ScZnAlO<sub>4</sub> (R3m)
functional: revTPSS
calculated bandgap energy: 3.22 eV

ZrSn2Si3O12 (P1)
functional: HSE03
calculated bandgap energy: 3.87 eV

Pb<sub>2</sub>ScTaS<sub>6</sub> (C2/m)
functional: GGA-PBE
calculated bandgap energy: 0.64 eV

ilmenite-type ZnGeO3 (R-3), -0.5% biaxial strain in the (10-10) plane
functional: HSE06@PBE
calculated bandgap energy: 3.91 eV

tungsten(IV) sulfide (P6<sub>3</sub>/mmc), on the lattice of WSe2
functional: GGA-PBE
calculated bandgap energy: 0.65 eV
experiment: unstrained WS2 (2H, P63/mmc): band gap 1.35 eV

TaMoC<sub>2</sub> (Pmm2)
functional: GGA-PBEsol
calculated bandgap energy: 0.00 eV

TiFeCoCu (P4mm)
functional: r²SCAN
remark: doubtful
calculated bandgap energy: 0.00 eV

Ba<sub>2</sub>RuNbO<sub>6</sub> (P4/mmm), at 1.5 GPa
functional: GGA-PBE
calculated bandgap energy: 0.00 eV

Cs<sub>4</sub>CdPb<sub>3</sub>Br<sub>12</sub> (Im-3m), -1.2% biaxial strain in the (001) plane
functional: GGA-PBEsol
calculated bandgap energy: 1.32 eV

Ge<sub>2</sub>SSe (Pmn2<sub>1</sub>), at 1.5 GPa
functional: HSE
calculated bandgap energy: 1.37 eV
experiment: Ge2SSe (alloy, Pnma) at ambient pressure: band gap 1.38 eV (polarised absorption and photoreflectance)

ZrSi<sub>3</sub>C<sub>2</sub>Ge<sub>2</sub> (P3m1), at 10 GPa
functional: GGA-PBEsol
calculated bandgap energy: 0.00 eV

Sn<sub>2</sub>SSe (Pmn2<sub>1</sub>)
functional: HSE
calculated bandgap energy: 1.17 eV

KMgSb (P4/nmm), -4.5% biaxial strain in the (110) plane
functional: HSE06@PBE
calculated bandgap energy: 1.82 eV

thallium monochloride (Fm-3m), +1.5% shear strain between [110] and [001]
functional: GLLB-SC
calculated bandgap energy: 4.59 eV
experiment: unstrained TlCl (Pm-3m): band gap 3.2 eV (single crystal, luminescence excitation spectra)

orthorhombic indium(II) sulfide (Pnnm), at 1 GPa
functional: PBE0@PBE
calculated bandgap energy: 1.85 eV
experiment: InS (orthorhombic, Pnnm) at ambient pressure: band gap 1.9 eV

PbGeO4 (Cmmm), on the lattice of SnGeO4
functional: r²SCAN
calculated bandgap energy: 0.36 eV

ZrWTi<sub>2</sub>Si<sub>4</sub> (Pmm2)
functional: r²SCAN
calculated bandgap energy: 0.00 eV

GaAlSb<sub>2</sub> (Cm), +1.2% uniaxial strain along [100]
functional: HSE06@PBE
calculated bandgap energy: 1.18 eV

CuSnZn<sub>2</sub>O<sub>4</sub> (C2/m), -0.75% biaxial strain in the (001) plane
functional: GGA-PBE
calculated bandgap energy: 0.00 eV

Pb<sub>3</sub>Si<sub>5</sub> (Pmm2), +2% biaxial strain in the (001) plane
functional: GGA-PBEsol
calculated bandgap energy: 0.00 eV

Hf2TiSe6 (P-3m1), on the lattice of Hf2ZrSe6
functional: PBE+D3(BJ)
calculated bandgap energy: 0.00 eV

LiCuZrS3 (Cmcm), +2.25% biaxial strain in the (001) plane, other dimensions held
functional: GGA-PBEsol
calculated bandgap energy: 0.57 eV

cubic lanthanum aluminium oxide, +3% uniaxial strain along [001]
functional: revPBE
calculated bandgap energy: 2.85 eV
experiment: unstrained LaAlO3 (perovskite, R-3c): band gap 5.6 eV

PbGe<sub>15</sub> (P3m1)
functional: rSCAN
calculated bandgap energy: 0.00 eV

alpha-cristobalite germanium(IV) oxide
functional: GW (G0W0 from PBE)
calculated bandgap energy: 6.03 eV
experiment: GeO2 (amorphous): optical gap 5.6 eV (absorption edge, fused glass)

Al<sub>5</sub>Sb<sub>3</sub>As<sub>2</sub> (I-4m2)
functional: revPBE
calculated bandgap energy: 1.11 eV

YIn3Ga2N6 (P3m1)
functional: GGA-PBE
calculated bandgap energy: 0.63 eV

melilite-type Ba<sub>2</sub>MgGe<sub>2</sub>O<sub>7</sub>
functional: GGA-PBEsol
calculated bandgap energy: 3.61 eV

Al<sub>2</sub>NP (P-6m2)
functional: PBE0
calculated bandgap energy: 1.97 eV

GaAl7As4Sb4 (Cm), -1.5% biaxial strain in the (100) plane
functional: HSE06@PBE
calculated bandgap energy: 1.19 eV

iron(III) oxychloride (P2/c), +1% uniaxial strain along [100], other dimensions held
functional: rev-vdW-DF2
remark: doubtful: the gap is so narrow that the bands may be crossed or inverted
calculated bandgap energy: 0.11 eV
experiment: unstrained FeOCl (Pmmn): band gap 1.9 eV

wurtzite magnesium telluride, +1.6% biaxial strain in the (11-20) plane
functional: GW (G0W0 from PBE)
calculated bandgap energy: 3.37 eV
experiment: unstrained MgTe (β, wurtzite, P63mc): band gap 3.49 eV (direct)